At the HSE06 level, NiPd4In (Cmmm) (at 6 GPa) shows a calculated bandgap of 0.00 eV.
According to vdW-DF-cx, aluminum nitride (F-43m) (at a pressure of 3 GPa) has an average volume per atom of 10.5 Å^3/atom. In the lab, AlN (P63mc) at ambient pressure shows a volume of 10.43 Å³/atom (diffraction).
According to PBEsol, ordered PbMgS0.5Se1.5 (P4mm) has an average volume per atom of 24.1 Å^3/atom.
According to PBEsol, Ba6Pd5O15 (R32) has an E_form of -1.68 eV per atom.
At the PBEsol level, Ag1 Ga1 Zr1 (P-62m) shows an elastic tensor component C33 of 164.2 GPa, an elastic tensor component C44 of 68.17 GPa, a Poisson's ratio (Hill) of 0.328, a v_L (polycrystal) of 4.804 km s⁻¹, a polycrystalline transverse sound velocity of 2.429 km s⁻¹ and a θ_D from elastic constants of 308.9 K.
According to PET-OMAD-S (machine-learned potential), Au1 Ba6 Ni1 (P-31c) (+0.75% shear, axes [1-100] and [0001]) has a strain-induced change in total energy of 0.056 meV atom⁻¹ and a shear stress of 0.054 GPa.
According to PBEsol, B4 Mg1 Si1 (Cmmm) has a density of states within about 0.4 eV of the Fermi energy of 0.151 states/eV per atom and an energy relative to the P6/mmm ordering of -6.557 meV atom⁻¹.
At the PBEsol level, Fe3 Ge1 Zn2 (R-3m) shows a density of states within about 0.2 eV of the Fermi energy of 0.813 states/eV per atom, a spin polarization around the Fermi energy of -53.61 %, a largest on-site spin moment of 1.948 μB, an E_MAE (easy axis > 0) of -0.032 meV atom⁻¹, a K_MCA (> 0 for an easy axis) of -0.403 MJ/m³ and an atomic orbital magnetic moment (most magnetic element) of 0.055 μB.